DFT (r2SCAN) predicts that orthorhombic LiDySiO4 in #62 (remark: without LO-TO splitting) has a highest-frequency Γ mode without LO–TO splitting of 1041 cm-1.

Experimentally, LiF (Fm-3m) has a highest zone-centre phonon of 305.2 cm⁻¹. DFT (r2SCAN) predicts that hexagonal lithium fluoride in #186 (remark: without LO-TO splitting) has a highest-frequency Γ mode without LO–TO splitting of 641 cm-1.

DFT (r2SCAN) gives cubic sodium tetrathioarsenate in #217 (remark: without LO-TO splitting) a highest-frequency Γ mode without LO–TO splitting of 400 cm-1.

r2SCAN+rVV10 gives CsBa2LuS4 in Cmmm (remark: without LO-TO splitting) a highest-frequency Γ mode without LO–TO splitting of 263 cm-1.

DFT (r2SCAN) gives Na3VO4 in Pmn21 (remark: without LO-TO splitting) a highest-frequency Γ mode without LO–TO splitting of 845 cm-1.

DFT (r2SCAN) predicts that cubic rubidium metaborate in #227 (remark: without LO-TO splitting) has a highest-frequency Γ mode without LO–TO splitting of 994 cm-1.

As measured, MoSe2 (monolayer, P63/mmc) has a highest zone-centre phonon of 355.1 cm⁻¹ (monolayer, 4 K, near-resonant Raman). HSE06+D3 predicts that hexagonal molybdenum(IV) selenide in #194 (remark: without LO-TO splitting) has a highest-frequency Γ mode without LO–TO splitting of 378 cm-1.

r2SCAN+rVV10 gives orthorhombic Cs2SrCl4 in #55 (remark: without LO-TO splitting) a highest-frequency Γ mode without LO–TO splitting of 222 cm-1.